DFT results

B2 FeCo by DFT (PBE) → N(E) within ~0.2 eV of EF 0.669 states/eV per atom, DOS spin polarization near EF -58.27 %, largest on-site spin moment 2.793 μ_B; vs experiment: ordered moment = 2.9 μB (for Fe, ordered alloy, neutron diffraction and magnetometer)
RuLuB₄ (#55), C substituting for B (site 1 of 4), C doping level: 3.12% by DFT (PBE) → N(E) within ~0.4 eV of EF 0.223 states/eV per atom
cadmium hafnate(11-20) slab (#161), d_slab = 5.5 Å by r2SCANh → theoretical VBM–CBM gap 3.38 eV
CuAgLi₄Sb₂(11-20) slab (#160), d_slab = 4.6 Å by DFT (PBE) → surface energy γ 0.45 J m⁻²
Zn₂Cd₃S₃Se₂ (#160) by Stillinger-Weber (force field) → VRH shear modulus G 37.65 GPa, Hill Young's modulus EH 95.15 GPa, elastic tensor component C11 120.0 GPa, elastic tensor component C12 42.16 GPa, elastic tensor component C13 38.33 GPa, elastic tensor component C33 125.9 GPa
Ge₃Si₃N₈ (#5), neutral vacant Ge site (site 1 of 2), 28-atom supercell, referenced to the pure elements by PBE+D3(BJ) (remark: doubtful: it includes the strain energy of another functional's geometry) → defect formation enthalpy ΔHf 8.32 eV
Hf4N3 (I4/mmm) by DFT (PBEsol) → atomic volume 13.0 A^3/atom
Al₃Ga₂ScN₆ (#12) by PBE0 (remark: doubtful: it includes the strain energy of another functional's geometry) → mixing enthalpy with respect to R-3m ScAlN₂ and R-3m GaAlN₂ 5.409 meV per atom
bixbyite indium oxide, Ga substituting for In (site 2 of 2), 1 in every 16 substituted by DFT (PBEsol) → cell length a 10.12 Å, mean dopant-site bond length (CN = 6) 2.040 Å, relative variation of the volume per atom -1.599 %
PtRb₂C₂(11-20) slab (#164), d_slab = 11.0 Å by HSE06@PBE → theoretical minimum vertical band gap 1.624 eV
Heusler Ni₂MnSb by LAK → N(E) within ~0.4 eV of EF 0.464 states/eV per atom, DOS spin polarization near EF -18.35 %, largest on-site spin moment 3.887 μ_B
Al₃Cu (#123), In substituting for Al (next to 12 Al), 1 in every 24 substituted by r2SCAN+SOC → N(E) within ~0.4 eV of EF 0.323 states/eV per atom
InSc₂N₃(010) slab (#71), d_slab = 4.5 Å by DFT (PBEsol) → surface energy γ 1.08 J m⁻²
GaAl₂B₃N₃P₃ (#189), Pb substituting for Al, 1 in every 6 substituted by PET-OMat-S+D3(BJ) (machine-learned potential) → substitution energy 4.09 eV
InS (P63/mmc), Cd substituting for In, 1 in 16 by DFT-LDA (remark: doubtful: the moment doesn't fit the electron count, so bands are partly filled on this k-mesh) → total spin magnetic moment of the cell 0.554 μ_B, largest on-site spin moment 0.051 μ_B
rock-salt SnSe (Fm-3m) by MACE-MPA-0 (machine-learned potential) → atomic volume 27.6 A^3/atom; vs experiment: volume = 27.27 Å³/atom (diffraction)
germanium dioxide(001) slab (#205), d_slab = 9.5 Å by DFT (PBE) → electron affinity (EA) 5.51 eV
Ru₂Si(100) slab (#62), d_slab = 10.5 Å by DFT (r2SCAN) → WF 4.41 eV
NiTiZr₂Si₄ (#6) by PET-OMat-S (machine-learned potential) → enthalpy of formation -0.63 eV atom⁻¹
SnGeSe2 (Pmc21) by HSE06@PBE → theoretical minimum vertical band gap 1.391 eV
Al₃AgTaTi (#38) by PET-MAD-S 1.6 (machine-learned potential) → lowest optical phonon frequency at Γ (imaginary shown as negative) 118.8 cm^-1
pyrite-type silicon diphosphide (#205), neutral interstitial B, 24-site supercell, μ_P at the P-rich limit by vdW-DF-cx (remark: doubtful: it includes the strain energy of another functional's geometry) → defect formation enthalpy ΔHf 1.63 eV
Si₅C(100) slab (#119), 3.6 Å thick hydrogen-passivated film by DFT (r2SCAN) → electron affinity (EA) 3.32 eV
Ga₆P₃Sb₂As (#5) by DFT (r2SCAN) → enthalpy of formation -0.36 eV atom⁻¹